Calculated properties

compound & space group & system & theory & calculated band gap [eV] & observed \\
\hline
Hf$_9$N$_{12}$Sc & P2/m & - & DFT-r2SCAN & 0.00 & - \\
Cs$_3$Ge$_9$Si$_{14}$ & Pm$\bar{3}$ & - & DFT-r2SCAN & 0.00 & - \\
cubic CV & - & - & DFT-PBEsol & 0.00 & band gap 0 eV (NaCl type, a metal, no gap) \\
AuLaSn & F$\bar{4}$3m & - & DFT-HSE06 & 0.32 & - \\
orthorhombic MgSiN2 & Pna21 & - & DFT-HSE06 & 5.55 & band gap 5.6 eV (wurtzite-type superstructure, orthorhombic, powder, X-ray absorption and emission spectroscopy) \\
AlAs$_2$GaSe$_4$Zn$_4$ & C2 & - & G0W0 with spin-orbit coupling & 2.38 & - \\
In$_{17}$Mo$_2$O$_{36}$PaTc & P1 & - & DFT-HSE06 & 2.42 & - \\
Hf16NiAg8Te7 & P4mm & - & DFT-r2SCAN & 0.00 & - \\
AgF$_7$Rh$_2$ & Imma & - & DFT-HSE06 & 1.63 & - \\
SrAg2SiS4 & I222 & - & HSE06 with spin-orbit coupling & 1.69 & SrAg2SiS4 (tetragonal Ag2BaGeS4 type, I-42m): band gap 2.08 eV (powder, diffuse reflectance) \\
Cd$_{12}$GdHg$_2$LiS$_{16}$ & I$\bar{4}$2m & - & DFT-HSE06 & 2.16 & - \\
KSb & P3$_2$21 & - & HSE06+D3 & 1.40 & KSb (P21/c): band gap 0.9 eV \\
Be$_2$O$_4$Si & Cc & - & DFT-HSE06 & 6.80 & Be2O4Si (R-3): band gap 8.5 eV (single crystal, 300 K, estimate from VUV reflection and luminescence excitation spectra) \\
K4Ba5Pt4Zn4C12 & P-3m1 & no spin & r2SCAN+rVV10 & 0.00 & - \\
m-O$_2$Zr & - & - & DFT-r2SCAN & 4.14 & band gap 5.5 eV \\
BaCu$_2$S$_4$Ti & Ama2 & - & r2SCAN+rVV10 & 1.62 & - \\
Cu$_2$Se$_4$SiSr & P2$_1$2$_1$2 & - & r2SCANh & 1.96 & - \\
O$_7$SrTi$_3$ & P2$_1$/m & - & DFT-HSE06 & 4.07 & - \\
BiNaO$_5$Si & C2/c & - & DFT-r2SCAN & 1.73 & - \\
GeLiSSe & P$\bar{1}$ & - & DFT-HSE06 & 2.36 & - \\
NbO$_4$Sb & Pnna & - & DFT-HSE06 & 3.56 & NbO4Sb (Pna21): band gap 3.1 eV (powder, diffuse reflectance) \\
Ge$_4$Se$_3$Te & P6$_3$mc & - & DFT-HSE06 & 0.25 & - \\
AuCa$_3$N & Pm$\bar{3}$m & - & DFT-HSE06 & 0.00 & - \\
LiHfSnP3 & P-3m1 & - & r2SCAN+rVV10 & 0.00 & - \\